Calculated properties

Ta4Nb4Pb in Imm2 by r2SCAN+rVV10 => volume 18.6 Å³ per atom
tetragonal MoPd₃ in #139 by LDA => density of states within about 0.2 eV of the Fermi level 0.757 states/eV per atom, mean Fermi velocity 3.787 10⁵ m/s
rhombohedral RaWF₆ in #166 by r²SCAN => volume 15.7 Å³ per atom
K2IrBr6 in C2/m, (001) surface, 17.8 Å film by LDA (remark: doubtful) => work function 5.74 eV
Zr6FeSi2 in P31m, neutral Fe-on-Si antisite, 27-atom cell, from the pure elements by optPBE-vdW (remark: doubtful: it includes the strain energy of another functional's geometry) => formation energy 2.06 eV
trigonal Nb₂W₄Mo₃ in #164, neutral W antisite on the Mo site (WMo) (next to 8 W), 36-atom cell, chemical potentials of the pure elements by GGA-PBEsol => formation energy -0.06 eV
tetragonal CrCu₈ in #139 by OFR2 => magnetic moment 0.46 μB per atom
rhombohedral RbSmSe₂ in #166 by r²SCAN => volume 32.6 Å³ per atom; vs lab value: volume = 31.26 Å³/atom (153 K, diffraction)
tetragonal LaRuGe₃(100) slab in #107, 4.4 Å thin film by PBEsol+DMFT => largest lasting moment of a d shell in the paramagnet 0.166 μB, largest instantaneous moment of a d shell 1.527 μB, mass enhancement of the quasiparticles 1.142
KTaO3 in Pm-3m, S substituting for O, 1 in 24 by PBE0 => calculated widest gap near the Fermi level 3.739 eV, calculated gap between filled and empty levels 3.739 eV; vs lab value: undoped KTaO3 (Pm-3m): band gap = 3.5 eV (powder, diffuse reflectance)
monoclinic BiSO₃F(010) slab in #11, 3.5 Å thin film by HSE06 => electron affinity 3.74 eV
hexagonal Mn₄ZnGaC₂ in #187, neutral Ga vacancy (VGa), 32-atom supercell by r²SCAN => density of states within about 0.4 eV of the Fermi level 0.424 states/eV per atom, spin polarisation near the Fermi level -29.07 %, net spin moment of the cell 38.98 μB, largest spin moment on one atom 2.585 μB
μ-Ta₆Fe₇(101̄1) slab, 4.1 Å thin film by r²SCAN => density of states within about 0.2 eV of the Fermi level 1.046 states/eV per atom, spin polarisation near the Fermi level -13.74 %, largest spin moment on one atom 3.010 μB
cubic YPtPdIn(110) slab in #216, 7.1 Å thin film by HSEsol (remark: doubtful: it includes the strain energy of another functional's geometry) => surface energy 1.23 J/m²
triclinic AgTlSn₂Cl₆ in #1, neutral Sn vacancy (VSn) (6-fold site), 30-atom supercell by GGA-PBEsol => mean outward shift of the defect site's first shell of neighbours -0.011 Å, largest shift of a host atom 1.573 Å
tetragonal Cu₂CdGeTe₄ in #121, Au-on-Cu substitution (AuCu), 25% Au doping by HSE06 => calculated gap between filled and empty levels 0.462 eV
monoclinic InB₅N₄As₂ in #8, neutral B vacancy (VB) (site 2 of 5), 36-atom supercell by r²SCAN => largest shift of a host atom 0.705 Å
orthorhombic Sc₂IrPt in #65, neutral Pt vacancy (VPt), 32-atom supercell by r²SCAN => density of states within about 0.4 eV of the Fermi level 0.433 states/eV per atom
trigonal AuInSb in #156 by LDA (remark: doubtful: it includes the strain energy of another functional's geometry) => formation energy -0.01 eV per atom
trigonal Hf₂ZrS₂Se₄ in #156, neutral Zr antisite on the Hf site (ZrHf) (next to 3 S and 3 Se), 36-atom supercell by r2SCAN+rVV10 => mean outward shift of the defect site's first shell of neighbours 0.022 Å, largest shift of a host atom 0.031 Å
cubic calcium pyrotantalate in #227, Fe-on-Ca substitution (FeCa), substituted fraction x = 1/8 by HSE06 (remark: doubtful) => calculated widest gap near the Fermi level 2.578 eV
rhombohedral BaSrPtSi(112̄0) slab in #160, 10.7 Å thin film by N12 => work function 2.29 eV
Hf5Te4 in I4/m, S substituting for Te, 1 in 12 by MS-PBEl => density of states within about 0.4 eV of the Fermi level 0.554 states/eV per atom
tetragonal CuIn₅S₄Se₄ in #111, neutral S antisite on the Se site (SSe), 28-atom cell, chemical potentials of the pure elements by GGA-PBEsol => formation energy -0.12 eV
RuTlOCl4 in C2/m, sheet, 1 layer by r2SCAN+rVV10 => formation energy -0.90 eV per atom
AgIn in P6/mmm, (10-10) surface, 18.1 Å film by GGA-PBEsol => density of states within about 0.2 eV of the Fermi level 0.408 states/eV per atom
In6N2P3As in Cm, Sb substituting for As, 1 in 4 by GGA-PBEsol => substitution energy 0.46 eV
SrTeO4 in C2/c, (001) surface, 4.1 Å film by N12 => ionization energy 5.81 eV
monoclinic Y₂Al₃Si₂(001) slab in #12, 12.9 Å thin film by MACE-MPA-0 (machine-learned potential) => surface energy 1.26 J/m²
rhombohedral InGa₃AsSb₃(112̄0) slab in #160, 6.5 Å thin film by HSE06 (remark: doubtful: it includes the strain energy of another functional's geometry) => surface energy 0.48 J/m²
cubic zinc peroxide in #205 by LDA => calculated widest gap near the Fermi level 2.275 eV, calculated gap between filled and empty levels 2.275 eV; vs lab value: ZnO2 (Pa-3): band gap = 4.5 eV (nanostructure, optical measurement)
WMo2Ge3Si3 in Cm by GGA-PBEsol => density of states within about 0.4 eV of the Fermi level 0.184 states/eV per atom